Simulation summary

With r2SCAN meta-GGA, we obtain for P on the C site (site 1 of 8) in NbSi$_{3}$C$_{4}$ (Pm, monoclinic) (substitution level 1/16) a lattice constant a of 5.587 Å, a lattice constant b of 3.140 Å, a lattice constant c of 10.59 Å, a mean distance from the doped site to its 4 nearest neighbours of 2.285 Å and a change in volume per atom of 2.729 %.
Calculations on Fe on the Tc site in technetium(III) chloride (TcCl$_{3}$) (R$\bar{3}$m, rhombohedral) (substitution level 1/6) with r²SCAN+D3(BJ) yield a lattice constant a of 10.22 Å, a lattice constant c of 20.16 Å, a mean distance from the doped site to its 7 nearest neighbours of 2.440 Å and a change in volume per atom of -1.702 %.
Calculations on ordered LiTaSe$_{1.5}$S$_{0.5}$ (P3m1, trigonal) with r2SCAN meta-GGA yield a lattice constant a of 3.459 Å and a lattice constant c of 13.45 Å.
With HSE06 hybrid DFT, we obtain for double perovskite CaHe$_{2}$ZrF$_{6}$ a lattice constant a of 8.562 Å, a density of 2.681 g/cm³, a mean distance to the nearest neighbour of 2.240 Å and a shortest distance between two atoms of 2.011 Å.
Calculations on beta-calcium tetraborate with HSE06 hybrid DFT yield a lattice constant a of 10.60 Å, a lattice constant b of 4.367 Å and a lattice constant c of 4.188 Å.
With r2SCAN meta-GGA, we obtain for ordered Mg$_{0.2}$Zn$_{0.8}$S$_{0.6}$Te$_{0.4}$ (Cm, monoclinic) a lattice constant a of 7.002 Å, a lattice constant b of 4.043 Å and a lattice constant c of 16.96 Å.
Calculations on ordered Cd$_{0.125}$Zn$_{0.875}$O (P3m1, trigonal) with r2SCAN meta-GGA yield a lattice constant a of 3.265 Å and a lattice constant c of 21.32 Å.
With HSE06+D3, we obtain for ZnS$_{2}$C$_{2}$O$_{6}$F$_{6}$ (R$\bar{3}$, rhombohedral) a lattice constant a of 4.961 Å, a lattice constant c of 31.02 Å, a density of 2.738 g/cm³, a mean distance to the nearest neighbour of 1.426 Å and a mean spacing of the layers of 10.34 Å. In experiments on it, a = 4.979, c = 31.317 Å (synchrotron X-ray powder diffraction).
With r²SCAN+D3(BJ), we obtain for Bi$_{2}$CN$_{17}$ (P1, triclinic) (close dopant pair) a lattice constant a of 7.491 Å, a lattice constant b of 8.862 Å, a lattice constant c of 9.982 Å and a shortest distance between the two C atoms of 1.339 Å.
Calculations on Ge3Si (I-42d) with HSE06 hybrid DFT yield a lattice constant a of 5.617 Å, a lattice constant c of 11.23 Å, a density of 4.611 g/cm³, a mean distance to the nearest neighbour of 2.419 Å and a shortest distance between two atoms other than H of 2.406 Å.
With HSE06 hybrid DFT, we obtain for an isolated sheet of ordered Sn$_{0.5}$Ge$_{0.5}$Bi$_{2}$Te$_{4}$ a lattice constant a of 4.372 Å, a lattice constant b of 7.590 Å and a height between the outermost atoms of 11.10 Å.
Calculations on N on the Se site (next to 1 Pt and 2 Sn) in VSn$_{2}$PtSe$_{8}$ (P2/m, monoclinic) (substitution level 1/16) with r²SCAN+D3(BJ) yield a lattice constant a of 5.803 Å, a lattice constant b of 3.695 Å, a lattice constant c of 12.90 Å, a mean distance from the doped site to its 3 nearest neighbours of 2.149 Å and a change in volume per atom of -0.925 %.
With r2SCAN meta-GGA, we obtain for HfPt$_{2}$Ni (P4/mmm, tetragonal) a lattice constant a of 3.936 Å and a lattice constant c of 3.881 Å.
With HSE06 hybrid DFT, we obtain for germanium(IV) oxide (GeO$_{2}$) (Ima2, orthorhombic) a lattice constant a of 10.84 Å, a lattice constant b of 8.474 Å and a lattice constant c of 5.168 Å.
With r2SCAN meta-GGA, we obtain for Ru on the Mn site in full-Heusler Co$_{2}$MnGa (substitution level 1/8) a lattice constant a of 5.699 Å, a mean distance from the doped site to its 8 nearest neighbours of 2.471 Å and a change in volume per atom of 1.143 %.
Calculations on Sc on the Y site in CaYRh$_{4}$Ge$_{4}$ (P4/mmm, tetragonal) (substitution level 1/4) with r2SCAN meta-GGA yield a lattice constant a of 4.119 Å, a lattice constant c of 10.32 Å, a mean distance from the doped site to its 16 nearest neighbours of 3.211 Å and a change in volume per atom of -0.618 %.
With r2SCAN meta-GGA, we obtain for AgCuAu$_{2}$Sn$_{2}$ (Immm, orthorhombic) a lattice constant a of 4.033 Å, a lattice constant b of 4.220 Å, a lattice constant c of 13.55 Å, a density of 11.56 g/cm³, a mean distance to the nearest neighbour of 2.749 Å and a shortest distance between two atoms of 2.735 Å.
With r2SCAN meta-GGA, we obtain for Ca on the Pd site (site 3 of 3) in tetragonal palladium monosulfide (substitution level 1/16) a lattice constant a of 6.529 Å, a lattice constant c of 6.707 Å, a mean distance from the doped site to its 4 nearest neighbours of 2.675 Å and a change in volume per atom of 2.783 %.
With r2SCAN meta-GGA, we obtain for N on the O site (2-fold site) in nickel(II) metavanadate (NiV$_{2}$O$_{6}$) (Amm2, orthorhombic) (with 4.17% nitrogen) a lattice constant a of 5.146 Å, a lattice constant b of 5.370 Å, a lattice constant c of 9.278 Å, a mean distance from the doped site to its nearest neighbour of 1.690 Å and a change in volume per atom of 0.011 %.
Calculations on As on the Se site in Sc$_{2}$SSe$_{2}$ (Immm, orthorhombic) (with 10% arsenic) with r2SCAN meta-GGA yield a lattice constant a of 3.704 Å, a lattice constant b of 5.409 Å, a lattice constant c of 11.58 Å, a mean distance from the doped site to its 4 nearest neighbours of 2.744 Å and a change in volume per atom of 0.029 %.
With DFT (PBEsol), we obtain for HfFe$_{4}$Al (F$\bar{4}$3m, cubic) a lattice constant a of 6.719 Å.
Calculations on Mg$_{6}$PtIn$_{2}$ (P31m, trigonal) with r2SCAN meta-GGA yield a lattice constant a of 8.025 Å and a lattice constant c of 3.406 Å.
With HSE06 hybrid DFT, we obtain for HgIn2S4 (Fd-3m) a lattice constant a of 7.724 Å and a lattice constant c of 10.92 Å. Experiment gives it a = 10.812 Å.
Calculations on Mg on the Nb site in niobium gallium carbide MAX phase (substitution level 1/16) with r2SCAN meta-GGA yield a lattice constant a of 3.134 Å, a lattice constant c of 13.62 Å, a mean distance from the doped site to its 3 nearest neighbours of 2.247 Å and a change in volume per atom of 0.210 %.